Simulation summary

* PbSnTe2 [P4/mmm], (110) surface plane, d_slab = 9.7 Å: RPBE (remark: doubtful: it includes the strain energy of another functional's geometry) surface energy 0.04 J/m²
* ordered AlP0.375As0.625 [Pm], neutral aluminum-on-arsenic antisite defect (site 3 of 5), supercell of 32 atoms: r²SCAN mean outward shift of the defect site's first shell of neighbours 0.103 Å, largest shift of a host atom 0.129 Å
* Hg4TeSO8 [P2]: MACE-MPA-0+D3(BJ) (machine-learned potential) formation energy -0.92 eV per atom
* WGeSi [C2/m], arsenic dopant on a germanium site, 1 in every 12 substituted: PBE (remark: doubtful: it includes the strain energy of another functional's geometry) substitution energy 0.29 eV
* AlInAsSb [Pmm2]: PBE volume 29.9 Å³ per atom
* ordered Mg0.5Zn0.5O [Cm], indium dopant on a zinc site (site 2 of 3), 1 in every 9 substituted: revPBE+D3(BJ) (remark: doubtful: it includes the strain energy of another functional's geometry) substitution energy 1.10 eV
* Cs2Mg2Br2ClI3 [Pm]: PBEsol volume 35.8 Å³ per atom
* SiO2 [I4/mcm], B substituting for Si, 1 in 8: mBJ net spin moment of the cell 1 μB, largest spin moment on one atom 0.257 μB
* TaTiN2 [P4/mmm]: LDA calculated band gap 0.00 eV
* coccinite (mercury diiodide), two-dimensional (2D) nanosheet, thickness of 3 layers: PBE+D3(BJ) ionization energy 5.99 eV
* Ta2Nb4C3 [Cm], neutral niobium vacancy (site 4 of 4), supercell of 27 atoms: LDA density of states within about 0.4 eV of the Fermi level 0.487 states/eV per atom
* 3R-MoSSe [R3m], two-dimensional (2D) nanosheet, thickness of 2 layers: PBE+D3(BJ) cleavage energy 0.61 J/m²
* Ta2WNb3C3N3 [P31m], neutral N interstitial, 36-atom cell, from the pure elements: PET-OMat-S (machine-learned potential) formation energy 3.67 eV
* BaSO3 [P21/m]: PBEsol mean distance from S to its 3 nearest neighbours 1.542 Å
* L12 PtAu3 [Pm-3m]: EAM (force field) energy of mixing from Pt and Au in the Fm-3m structure 24.44 meV/atom
* MnO2, (100) film, about 9 Å thick: r²SCAN (remark: not the ground state) ionization energy 7.20 eV
* tin(IV) oxide (SnO2) [P3221], (0001) surface plane, d_slab = 10.4 Å: LDA ionization energy 7.62 eV; vs measured: SnO2 (rutile, P42/mnm): ionisation energy = 8.5 eV
* Ba2ZrTiO6 [P4mm]: SevenNet-0 (machine-learned potential) volume 14.5 Å³ per atom
* Cu2Sb-type MnAlGe [P4/nmm], (100) surface, 3.8 Å film: PBEsol density of states within about 0.2 eV of the Fermi level 0.823 states/eV per atom, spin polarisation near the Fermi level -43.49 %, largest spin moment on one atom 2.852 μB
* ordered W0.5Mo0.5Si2, film, in (100) orientation,, ~8 Å thick ({001} of the parent tetragonal lattice): PBE work function 4.48 eV
* Fe3Ni2 [C2/m], (100) surface, 5.7 Å film: PBEsol surface energy 2.49 J/m²
* AuMn [Pm-3m], neutral manganese-on-gold antisite defect, 32-atom simulation cell, Au-rich chemical potentials: SevenNet-l3i5 (machine-learned potential) formation energy 0.96 eV
* epsilon-Ag3Sn: LDA volume 17.7 Å³ per atom; vs measured: volume = 18.49 Å³/atom (diffraction)
* Hf3Zr2C5 [Immm], (010) surface, 9.3 Å film: PBEsol density of states within about 0.2 eV of the Fermi level 0.160 states/eV per atom